## Cr4 Cu1 S8 V1 (F-43m), ε_biax = -3% in the (001) plane
MACE-MPA-0 (machine-learned potential) results
remark: not the ground state
cell volume per atom: 17 Å³/atom

## ordered Zr0.5Ti0.5Si2 (C2/m)
PET-MAD-S 1.6 (machine-learned potential) results
cell volume per atom: 15 Å³/atom

## ordered Mg0.5Zn0.5O (P3m1), ε_biax = +0.75% in the (11-20) plane
rigid-ion Morse (force field) results
cell volume per atom: 12 Å³/atom

## SiO2 (P41212), at 4 GPa
PBEsol results
cell volume per atom: 12 Å³/atom
experiment: SiO2 (P41212) at ambient pressure: volume = 14.11 Å³/atom (10 K, diffraction)

## Ag4 Cu1 Ni1 Sn2 (Pm)
MACE-MPA-0 (machine-learned potential) results
cell volume per atom: 17 Å³/atom

## Al1 As1 In2 Sb2 (F222), ε_biax = +1.5% in the (001) plane
TPSS results
cell volume per atom: 25 Å³/atom

## thenardite (Na2SO4) (Fddd), +3% biaxial strain in the (001) plane
r2SCAN results
cell volume per atom: 13 Å³/atom
experiment: unstrained Na2SO4 (Fddd): volume = 12.67 Å³/atom (diffraction)

## BaTi2HfO6 (P4/mmm)
PBEsol results
cell volume per atom: 12 Å³/atom

## FePdNi2 (R3m)
MACE-MPA-0 (machine-learned potential) results
cell volume per atom: 13 Å³/atom

## Nb1 Si6 Ta2 (C222)
MACE-MPA-0 (machine-learned potential) results
cell volume per atom: 15 Å³/atom

## zinc metasilicate (Pnma)
PBE results
cell volume per atom: 9 Å³/atom
experiment: ZnSiO3 (C2/c): volume = 11.05 Å³/atom (diffraction)

## Ni1 Pd2 Si6 (Immm)
optB88-vdW results
cell volume per atom: 16 Å³/atom

## S2 Se1 Zn3 (P3m1)
Stillinger-Weber (force field) results
cell volume per atom: 21 Å³/atom

## ordered Au3Sn0.5Ge0.5 (Pmm2)
PBEsol results
cell volume per atom: 18 Å³/atom

## rock salt zinc monoxide, ε_biax = +2% in the (111) plane
PBE results
cell volume per atom: 10 Å³/atom
experiment: unstrained ZnO (P63mc): volume = 11.90 Å³/atom (293 K, diffraction)

## Sn3PbSe2Te2 (I4/mmm)
LDA results
cell volume per atom: 28 Å³/atom

## Co1 Cu5 Mn1 Pd1 (Pmm2)
PW91 results
cell volume per atom: 12 Å³/atom

## ordered AlAs0.875Sb0.125 (Pm)
r2SCAN results
cell volume per atom: 24 Å³/atom

## Ir1 O4 Ru1 (P-421m), ε_biax = +3% in the (110) plane
MACE-MPA-0 (machine-learned potential) results
cell volume per atom: 11 Å³/atom

## Al1 Lu1 N4 Sc2 (I-4m2)
AM05 results
cell volume per atom: 11 Å³/atom

## Al4AsN3 (P-43m)
SevenNet-0 (machine-learned potential) results
cell volume per atom: 14 Å³/atom

## PtNiSi2 (Pmn21)
AM05 results
cell volume per atom: 13 Å³/atom

## F8 K1 Sc1 Zn2 (Cm)
PET-MAD-S 1.6 (machine-learned potential) results
cell volume per atom: 13 Å³/atom

## Cu2 Ni6 Pd1 Sn3 (P-3m1)
PBE results
cell volume per atom: 14 Å³/atom

## AgAl2Au (Cmmm)
PET-OMat-S (machine-learned potential) results
cell volume per atom: 17 Å³/atom

## C6 Cd1 (P6/mmm), at a pressure of 4.5 GPa
PET-OMat-S (machine-learned potential) results
cell volume per atom: 14 Å³/atom

## Al2AsP (P3m1), +1.5% biaxial strain in the (10-10) plane
GFN1-xTB (tight binding) results
cell volume per atom: 22 Å³/atom

## t-hafnium(IV) oxide, uniaxially strained by -2.4% along [001]
AM05 results
cell volume per atom: 11 Å³/atom
experiment: unstrained HfO2 (P21/c): volume = 11.53 Å³/atom (diffraction)

## O6 Pb2 Ta1 Ti1 (P4/mmm)
PBEsol results
cell volume per atom: 13 Å³/atom

## Pb2Si3C4Ge (P3m1)
rev-vdW-DF2 results
cell volume per atom: 15 Å³/atom

## ordered W0.5Mo0.5 (Cmme), ε_biax = +2% in the (010) plane
PBEsol results
cell volume per atom: 16 Å³/atom

## L12 AuCu3
rSCAN results
cell volume per atom: 13 Å³/atom
experiment: volume = 13.08 Å³/atom (diffraction)